Simulation summary

Measurements on Si3N4 (P63/m) find an electronic permittivity of 4. Calculations on beta-Si₃N₄ (started as P63/m) with GGA-PBE yield a one-third of the trace of the high-frequency dielectric tensor of 4.250.
Calculations on Ba2PCl (R-3m) (+3% uniaxial strain along [1-100]) with DFT-LDA (remark: doubtful) yield a one-third of the trace of the high-frequency dielectric tensor of 6.493 and a mean long-wavelength refractive index of 2.548.
With GGA-PBEsol, we obtain for ordered In₀.₅Sc₀.₅N (P4/mmm) (remark: doubtful) a one-third of the trace of the high-frequency dielectric tensor of 11.08 and a mean long-wavelength refractive index of 3.328.
With DFT-LDA, we obtain for InLiO₂ (I4₁/amd) (+3.6% biaxial strain in the (001) plane) a one-third of the trace of the high-frequency dielectric tensor of 4.619, a mean long-wavelength refractive index of 2.149 and a birefringence (ne − no) of -0.046.
With r²SCAN, we obtain for Zn₂MgO₃ (P3̄m1) (at 3 GPa) a one-third of the trace of the high-frequency dielectric tensor of 4.102.
Calculations on ordered Ta₀.₅Nb₀.₅N (Imm2) with GGA-PBE (remark: doubtful) yield a one-third of the trace of the high-frequency dielectric tensor of 22.82 and a mean long-wavelength refractive index of 4.777.
As measured, MgS (Fm-3m) has an electronic permittivity of 5.11 (rock-salt) and a refractive index of 2.271 (B1, at 589 nm). With GGA-PBE, we obtain for rock-salt MgS (Fm-3m) a one-third of the trace of the high-frequency dielectric tensor of 5.375, a mean long-wavelength refractive index of 2.318 and a birefringence (ne − no) of 0.000.
Experiment gives TiSrO3 (Pm-3m) at ambient pressure an electronic permittivity of 6.1 (refractive index squared) and a refractive index of 2.409 (single crystal, at 589 nm, Verneuil boule). Experiment gives TiSrO3 (phase not stated) at ambient pressure a size of the birefringence of 0.001 (single crystal, 99% 18O-substituted, ferroelectric, approximate low-temperature maximum, zero field, rotating analyzer). With GGA-PBE, we obtain for cubic TiSrO₃ (at 1.5 GPa) a one-third of the trace of the high-frequency dielectric tensor of 6.202, a mean long-wavelength refractive index of 2.490 and a birefringence (ne − no) of 0.000.
Calculations on PdAgKBr₄ (Pmmm) with GGA-PBE (remark: doubtful) yield a one-third of the trace of the high-frequency dielectric tensor of 3.883.
In experiments on NaOH (Cmcm), the refractive index is 1.472 (orthorhombic, at 589 nm, greatest principal value). With GGA-PBEsol, we obtain for alpha-NaOH (Cmcm) a one-third of the trace of the high-frequency dielectric tensor of 2.385 and a mean long-wavelength refractive index of 1.544.
In the lab, Al0.5Ga0.5N (alloy, P63mc) shows an electronic permittivity of 4.4 (film, in the basal plane, infrared ellipsometry). With r²SCAN, we obtain for GaAlN2 (P3m1) (+3% biaxial strain in the (0001) plane, other dimensions held) a one-third of the trace of the high-frequency dielectric tensor of 4.947, a mean long-wavelength refractive index of 2.224 and a birefringence (ne − no) of 0.007.
Calculations on ilmenite-type MgSnO3 (R-3) with GGA-PBE yield a one-third of the trace of the high-frequency dielectric tensor of 3.884, a mean long-wavelength refractive index of 1.971 and a birefringence (ne − no) of -0.097.
Calculations on Ba2PbO4 (I4/mmm) (on the lattice of Ba2SnO4) with GGA-PBE yield a one-third of the trace of the high-frequency dielectric tensor of 5.076 and a mean long-wavelength refractive index of 2.253.
In experiments on ZnS (cubic, F-43m) at ambient pressure, the electronic permittivity is 5.13. In experiments on ZnS (wurtzite, P63mc) at ambient pressure, the size of the birefringence is 0.004 (single crystal, at 1400 nm). In experiments on ZnS (zincblende, F-43m) at ambient pressure, the refractive index is 2.37 (average index). With GGA-PBEsol, we obtain for zinc-blende ZnS (F-43m) (at 3 GPa) a one-third of the trace of the high-frequency dielectric tensor of 6.054, a mean long-wavelength refractive index of 2.461 and a birefringence (ne − no) of 0.000.
Calculations on AgYTe₂ (P4̄2₁m) (+2% uniaxial strain along [110], other dimensions held) with GGA-PBEsol (remark: doubtful) yield a one-third of the trace of the high-frequency dielectric tensor of 11.91 and a mean long-wavelength refractive index of 3.451.
In the lab, GaAgS2 (chalcopyrite, I-42d) shows an electronic permittivity of 5.7 and a refractive index of 2.4. Calculations on GaAgS₂ (R3m) with GGA-PBE (remark: doubtful) yield a one-third of the trace of the high-frequency dielectric tensor of 9.578 and a mean long-wavelength refractive index of 3.095.
Experimentally, unstrained TiBaO3 (P4mm) has an electronic permittivity of 5.8 (from n squared) and a size of the birefringence of 0.064 (single crystal, at 600 nm). Experimentally, unstrained TiBaO3 (perovskite, P4mm) has a refractive index of 2.4. With GGA-PBE, we obtain for rhombohedral TiBaO₃ (-1.5% biaxial strain in the (0001) plane) a one-third of the trace of the high-frequency dielectric tensor of 5.676, a mean long-wavelength refractive index of 2.382 and a birefringence (ne − no) of -0.114.
With GGA-PBEsol, we obtain for ordered In₀.₄Al₀.₆P (Imm2) (-2% biaxial strain in the (100) plane) (remark: doubtful) a one-third of the trace of the high-frequency dielectric tensor of 9.219.
With GGA-PBEsol, we obtain for MgS₂ (R3̄m) (+3% shear strain between [0001] and [1-100]) (remark: doubtful) a one-third of the trace of the high-frequency dielectric tensor of 6.281 and a mean long-wavelength refractive index of 2.506.
Measurements on unstrained Ag2S (P21/c) find a refractive index of 3.55 (at 589 nm). Calculations on Ag₂S (Cmcm) (-1.2% biaxial strain in the (100) plane) with GGA-PBEsol (remark: doubtful) yield a one-third of the trace of the high-frequency dielectric tensor of 10.86 and a mean long-wavelength refractive index of 3.296.
With GGA-PBEsol, we obtain for O3-CoNaO₂ (R3̄m) (+1% uniaxial strain along [1-100]) (remark: doubtful) a one-third of the trace of the high-frequency dielectric tensor of 8.258 and a mean long-wavelength refractive index of 2.874.
With GGA-PBEsol, we obtain for CaCsI₂Br (Pmmm) a one-third of the trace of the high-frequency dielectric tensor of 3.533.
Calculations on AlGa₂PAs₂ (I4̄m2) (-3.6% biaxial strain in the (100) plane, other dimensions held) with GGA-PBEsol (remark: doubtful) yield a one-third of the trace of the high-frequency dielectric tensor of 10.71 and a mean long-wavelength refractive index of 3.273.
Experimentally, MgO (Fm-3m) has a refractive index of 1.74 (at 589 nm). Experimentally, MgO (phase not stated) has an electronic permittivity of 2.95 (optical frequencies). With GGA-PBEsol, we obtain for B3 MgO (remark: doubtful) a one-third of the trace of the high-frequency dielectric tensor of 3.058 and a mean long-wavelength refractive index of 1.749.
Calculations on ScAlP2 (P3m1) (at 2 GPa) with DFT-LDA yield a one-third of the trace of the high-frequency dielectric tensor of 9.241 and a mean long-wavelength refractive index of 3.040.
With GGA-PBEsol, we obtain for Al₂GaSb₃ (Imm2) (+2.25% uniaxial strain along [010], other dimensions held) (remark: doubtful) a one-third of the trace of the high-frequency dielectric tensor of 14.63 and a mean long-wavelength refractive index of 3.825.
With GGA-PBEsol, we obtain for In2AlP2As (Imm2) (remark: doubtful) a one-third of the trace of the high-frequency dielectric tensor of 10.89 and a mean long-wavelength refractive index of 3.300.
When SnO2 (P42/mnm) is measured, the refractive index is 1.997 (at 589 nm). When SnO2 (rutile, P42/mnm) is measured, the electronic permittivity is 3.92 (low temperature). With GGA-PBEsol, we obtain for SnO₂ (P4₂/nmc) (remark: doubtful) a one-third of the trace of the high-frequency dielectric tensor of 5.645 and a mean long-wavelength refractive index of 2.376.
Calculations on WSSe (Pm) (-3.6% biaxial strain in the (001) plane) with PBE+D3(BJ) (remark: doubtful) yield a one-third of the trace of the high-frequency dielectric tensor of 12.57 and a mean long-wavelength refractive index of 3.545.
With GGA-PBEsol, we obtain for ordered YSc₀.₅In₀.₅N₂ (R3m) (-3% biaxial strain in the (0001) plane) (remark: doubtful) a one-third of the trace of the high-frequency dielectric tensor of 10.76 and a mean long-wavelength refractive index of 3.280.
Calculations on ZnSnSSe (R3m) with GGA-PBEsol (remark: doubtful) yield a one-third of the trace of the high-frequency dielectric tensor of 10.20 and a mean long-wavelength refractive index of 3.194.
Measurements on AgBr (Fm-3m) find an electronic permittivity of 4.6 (table mostly at 300 K) and a refractive index of 2.253 (at 589.3 nm). Calculations on AgBr (F4̄3m) with GGA-PBE (remark: doubtful) yield a one-third of the trace of the high-frequency dielectric tensor of 4.415 and a mean long-wavelength refractive index of 2.101.